Calculated properties

formula  space group  case  theory  remark  result  observed
RTP (RbTiO(PO₄))  -  -  GGA-PBEsol  -  elastic tensor component C33 165 GPa; elastic tensor component C44 54.8 GPa; elastic tensor component C66 44.5 GPa  -
AgCd₂GaS₄  Pmn2₁  -  HSE06+D3  -  calculated band gap Eg 2.32 eV  optical gap = 2.15 eV (orthorhombic, 300 K)
hexagonal VSi₂  -  -  rev-vdW-DF2  -  net magnetization 0.00 Bohr magnetons per atom  -
PbF2  Fm-3m  -  HSE  of the electrons alone, at long wavelengths  real part of the refractive index 1.74; birefringence 0.000  refractive index = 1.7415 (cubic, single crystal, at 1000 nm)
YMnO₃  P6₃cm  on the r2SCAN+U structure  LC-ωPBE  -  calculated band gap Eg 7.99 eV  optical gap = 1.35 eV (powder, absorption edge)
Ni₂Si  Pnma  -  HSE  -  elastic tensor component C33 369 GPa; elastic tensor component C44 64.3 GPa; elastic tensor component C66 98.4 GPa  -
alpha-AgGaO2  R-3m  -  PBE0  -  cell parameter a 2.997 Å; unit-cell edge length c 18.555 Å  a = 2.991, c = 18.555 Å (3-layer polytype, powder XRD)
tetragonal CsAuI₃ perovskite  -  -  GGA-PBEsol  -  E_form -0.71 eV atom⁻¹  -
Ru₃Sn₇  Im3̄m  -  HSE06, corrected for spin-orbit coupling  -  E_form -0.27 eV atom⁻¹  -
filled skutterudite CeFe₄P₁₂  Im3̄  -  r²SCAN-L  -  spin moment at the Ce site 0.00 Bohr magnetons  -
cristobalite-type BPO4  I-4  -  HSEsol  of the electrons alone, at long wavelengths  real part of the refractive index 1.57; birefringence 0.00471  refractive index = 1.597 (high-cristobalite type, at 589 nm, mean index), size of the birefringence = 0.0052 (at 1014 nm)
Cr₂₃C₆  Fm3̄m  -  r²SCAN+rVV10  -  spin moment at the Cr site 2.17 Bohr magnetons  -